First-principles data

compound, symmetry, system, method, remark, mean atomic volume [Å3/atom], experiment
Mg2YAg, #216, -, HSE06 hybrid DFT, -, 22.5, -
HfRuGe, P-6m2, -, AM05, -, 16.1, -
Ca2MoSeO8, #82, 1/1 SL, PET-OMat-S+D3(BJ) (machine-learned potential), -, 12.8, -
B19 TiAu martensite, -, -, HSEsol, doubtful, 16.4, TiAu (Pm-3m): volume = 17.23 Å³/atom (diffraction)
Mg2TiNb2In, #38, 1/1 SL, PET-OMat-S (machine-learned potential), -, 19.3, -
SrY2S4, #10, -, PET-MAD-S 1.6+D3(BJ) (machine-learned potential), -, 26.7, -
ordered InSb0.5As0.5, #123, 1/1 SL, DFT (PBEsol), -, 25.2, -
ordered Ta2.5Nb2.5Ru, #10, 1/1 SL, DFT (PBEsol), -, 16.8, -